Simulation summary

β-sodium azide; PET-OMat-S (machine-learned potential); volume 15.2 Å³ per atom
TaInS2 (space group P-6m2, hexagonal); r²SCAN+SOC; volume 20.9 Å³ per atom
MoSi2C3 (space group P3m1); r²SCAN+SOC; volume 11.2 Å³ per atom
Nb (niobium), at 10 GPa; EAM (force field); volume 17.1 Å³ per atom [experimental value: Nb (Im-3m) at ambient pressure: volume = 17.98 Å³/atom (diffraction)]
Ga4SbN3 (space group P-43m, cubic); DFT (PBEsol); volume 15.0 Å³ per atom
VMoN2 (space group Imm2); DFT (PBEsol); volume 9.1 Å³ per atom
hcp Zn (space group P63/mmc); WC; volume 13.5 Å³ per atom [experimental value: volume = 15.21 Å³/atom (diffraction)]
NbMoRuC (space group P-6m2); r2SCAN meta-GGA; volume 13.3 Å³ per atom